First-principles data

Task: estimate the HSE06 result for orthorhombic NiPd2Fe8Mn [Pmm2] (remark: doubtful: the cell isn't fully relaxed).
Answer: computed bandgap 0.00 eV

Q: What does M06-SX give for trigonal Sc2CI2 [P-3m1] ((0001) in-plane biaxial strain of -1.5%)?
A: The computed bandgap is 0.68 eV.

Task: estimate the PBEsol result for trigonal Cd2Cu2Mg3P4 [P-3m1].
Answer: computed bandgap 0.00 eV

Q: What does HSE06 give for BaRh3Zn2 [P6/mmm] (-1.2% biaxial strain in the (0001) plane)?
A: The computed bandgap is 0.00 eV.

Q: What does HSE06+D3(BJ) give for monoclinic C3HITe3 [P2_1/c] (pressure: 4 GPa)?
A: The computed bandgap is 0.95 eV.

Q: What does HSE06 give for La2PdAs2 [P63/mmc] (at 0.5 GPa)?
A: The computed bandgap is 0.00 eV.

Task: estimate the MS-PBEl result for tetragonal Sn2IrFeLa [I-4m2] (remark: not the ground state).
Answer: computed bandgap 0.00 eV

Q: What does r²SCAN give for rhombohedral B5N2P2Sb [R3m]?
A: The computed bandgap is 0.00 eV.

Task: estimate the PBEsol result for double perovskite MoFePb2O6 (in the Ba2FeMoO6 lattice).
Answer: computed bandgap 0.00 eV

Q: What does N12-SX give for cubic MgUBa2S6 [Fm-3m]?
A: The computed bandgap is 2.11 eV.

When CuSrO2 (Cmcm) is measured, the optical gap is 1.42 eV (roughly, for light polarised along the Cu–O chains, at 300 K, by optical absorption and photoreflectance, on a single crystal).
Q: What does rMS-RPBEl give for infinite-layer CuSrO2 [P4/mmm] (uniaxially strained by -0.75% along [001])?
A: The computed bandgap is 0.00 eV.

Q: What does vdW-DF2 give for orthorhombic SnIn2ZnP4 [Amm2]?
A: The computed bandgap is 0.00 eV.

Task: estimate the revM06 result for monoclinic ordered Ba0.5Sr0.5Tl2Se2 [P2/m] (in the BaSrTl4S4 lattice).
Answer: computed bandgap 2.85 eV

Q: What does HSE06 give for TiCr2Ag9 [P4/mmm]?
A: The computed bandgap is 0.00 eV.

Task: estimate the HSE06 result for trigonal Mg2SrTe3 [P-3m1].
Answer: computed bandgap 1.74 eV

Q: What does HSE06 give for tetragonal ordered PbNb0.5Ta0.5O3 [P4/mmm] (pressure: 12 GPa)?
A: The computed bandgap is 0.00 eV.